Nb3TaO8 [Pmmm], +2% biaxial strain in the (010) plane by revTPSS → density of states N(E) averaged over approximately E_F ± 0.4 eV 0.498 states/eV per atom
Cr2Mo2CN3 [P3m1] by PBEsol → density of states N(E) averaged over approximately E_F ± 0.4 eV 0.520 states/eV per atom
Mo3WTe8 [Pm] by r²SCAN+rVV10 → density of states N(E) averaged over approximately E_F ± 0.4 eV 0.305 states/eV per atom
Pd5Pt4Fe2Mn [Pmmm] by PBEsol → density of states N(E) averaged over approximately E_F ± 0.4 eV 0.929 states/eV per atom, electron spin polarization in an energy window around E_F -23.85 %, highest spin moment of any atom 3.758 Bohr magnetons
cubic spinel Rh2CuO4 by LDA → density of states N(E) averaged over approximately E_F ± 0.4 eV 0.662 states/eV per atom, highest spin moment of any atom 0.000 Bohr magnetons; vs measured: Rh2CuO4 (tetragonally distorted spinel, I41/amd): ordered moment 0.56 μB (powder, for Cu, 4 K, neutron scattering)
TaSi5C6 [P3m1] by RPBE → density of states N(E) averaged over approximately E_F ± 0.4 eV 0.179 states/eV per atom
SnAlTa6C4 [P-6m2] by LAK → density of states N(E) averaged over approximately E_F ± 0.4 eV 0.319 states/eV per atom
Mo3TaSe8 [P-6m2], -0.8% biaxial strain in the (0001) plane by PBE (remark: doubtful) → density of states N(E) averaged over approximately E_F ± 0.4 eV 0.205 states/eV per atom